DFT results

Within DD-RSH-CAM, post-perovskite MgGeO3 in Cmcm (-1% biaxial strain in the (010) plane) is found to have a calculated lowest direct band-gap energy E_dir of 6.744 eV. Measurements on unstrained MgGeO3 (Pbca) find an optical gap of 5.68 eV (polycrystal, 295 K, diffuse reflectance).
Pb6S3SeTe2 in C2/m was studied in HSE06, where its calculated lowest direct band-gap energy E_dir equals 0.936 eV.
ordered PbZn2S2.5Se0.5 in R3m was studied in SCAN0, where its calculated lowest direct band-gap energy E_dir equals 2.328 eV.
Within WC, Bi3SbSe2Te4 in R3m is found to have a calculated lowest direct band-gap energy E_dir of 0.454 eV.